{"formula": "rhombohedral HfZr2S3Se3", "sg": "R3", "case": "uniaxial [11-20] strain of -1.5%, laterally clamped", "xc": "r2SCAN+D3(BJ)", "calculated smallest direct gap [eV]": 1.530}
{"formula": "tetragonal Ba4CuAuAs2", "sg": "P4/mmm", "xc": "HSE", "calculated smallest direct gap [eV]": 1.104, "hole mass (harmonic mean over directions) [m_e]": 0.198}
{"formula": "rhombohedral AgF2H", "sg": "R-3m", "xc": "GW (G₀W₀@PBE)", "calculated smallest direct gap [eV]": 4.551}
{"formula": "trigonal SiC", "sg": "P3m1", "case": "under uniaxial strain of +2% in the [1-100] direction", "measured": "unstrained SiC (3C, F-43m): smallest direct gap 6.0 eV (298 K)", "xc": "B1WC", "calculated smallest direct gap [eV]": 3.821, "median energy of the optical transitions [eV]": 8.548}
{"formula": "LaY2Sc3O9", "sg": "Cm", "xc": "mBJ", "calculated smallest direct gap [eV]": 4.636}
{"formula": "K2PbCd2Te4", "sg": "C2/m", "case": "+2% uniaxial strain along [100]", "xc": "HSE", "calculated smallest direct gap [eV]": 1.842, "energy relative to the unstrained cell [meV/atom]": 1.452, "uniaxial stress, positive in tension [GPa]": 0.697}
{"formula": "Ba2BiTaO6", "sg": "C2/m", "measured": "Ba2BiTaO6 (R-3): band gap 3.2 eV (film, 40 nm, optical absorption)", "xc": "B3LYP", "calculated smallest direct gap [eV]": 4.024}
{"formula": "monoclinic C10H24P2O4", "sg": "C2/m", "case": "uniaxial [001] strain of +2%, laterally clamped", "xc": "HSE06+D3(BJ)", "calculated smallest direct gap [eV]": 5.080}
{"formula": "triclinic C16H16N2Se4", "sg": "P-1", "xc": "HSE06+D3(BJ)", "calculated smallest direct gap [eV]": 2.098}
{"formula": "monoclinic Au4Ga4TeSe7", "sg": "Pm", "xc": "HSE", "calculated smallest direct gap [eV]": 1.918}
{"formula": "triclinic C7H5NO5", "sg": "P-1", "case": "(100) in-plane biaxial strain of +1.6%", "xc": "HSE06+D3", "calculated smallest direct gap [eV]": 3.653, "hole mass (harmonic mean over directions) [m_e]": 2.794, "energy relative to the unstrained cell [meV/atom]": 0.144, "mean in-plane stress, positive in tension [GPa]": 0.244}
{"formula": "monoclinic Cs4CdZnGe2", "sg": "C2/m", "case": "lattice parameters set to Cs4CdZnPb2 values", "xc": "HSE", "calculated smallest direct gap [eV]": 0.419}